With DFT-HSE06, we obtain for tetragonal ZrSc2SrO6 in P4/mmm a volume of 12.5 Å³/atom. Calculations on trigonal Al3NiCo2 in P3m1 with EAM (force field) yield a volume of 13.8 Å³/atom. Calculations on orthorhombic RuTiZrPb3O9 in Amm2 ((100) in-plane biaxial strain of -1.2%) with MACE-MPA-0 (machine-learned potential) yield a volume of 13.5 Å³/atom. With SevenNet-l3i5 (machine-learned potential), we obtain for trigonal CdPbSe2 in P3m1 (at 6 GPa) a volume of 30.0 Å³/atom. Calculations on rhombohedral ordered In0.6Al0.4N in R-3m with DFT-PBEsol yield a volume of 10.9 Å³/atom. Calculations on zinc-blende indium antimonide ((110) in-plane biaxial strain of +0.8%) with DFT-r2SCAN yield a volume of 35.6 Å³/atom. In experiments on unstrained InSb (F-43m), the volume is 34.12 Å³/atom (diffraction). With WC, we obtain for BaTa4O6 in P4/mmm a volume of 12.9 Å³/atom. Calculations on YCuSe2 in C2/m with DFT-HSE06 yield a volume of 23.5 Å³/atom. With DFT-PBEsol, we obtain for Ni3As2Te2 in C2/m a volume of 17.1 Å³/atom. Calculations on tetragonal Rh12Mn2CrTi in I4/mmm with PET-OMat-S (machine-learned potential) yield a volume of 13.6 Å³/atom. With MACE-MPA-0 (machine-learned potential), we obtain for monoclinic Sc3PTe2 in C2/c a volume of 23.3 Å³/atom. Calculations on orthorhombic InNi2La in Amm2 with SevenNet-l3i5 (machine-learned potential) yield a volume of 19.4 Å³/atom.